Simulation summary

At the HSE06 level, Gadox (GOS) shows a calculated lowest direct bandgap of 4.31 eV. In the lab, it shows an optical gap of 4.6 eV (roughly, at an unstated temperature).

According to r²SCAN+rVV10, C12H12N2O2S2 (P21/c) has a volume of 9.8 Å³/atom.

At the r²SCAN + SOC level, C₂H₉Cl₂N₅ (P2₁/c) shows an electronic band gap at the r2SCAN+SOC level of 4.20 eV.

At the r2SCAN level, NiPd₁₂Au₆ (R3̄) shows a modulus of the Ni atomic spin moment with SO coupling of 1.34 μ_B, a modulus of the Pd atomic spin moment with SO coupling of 0.17 μ_B and a net spin moment with SOC of 3.24 μB per formula unit.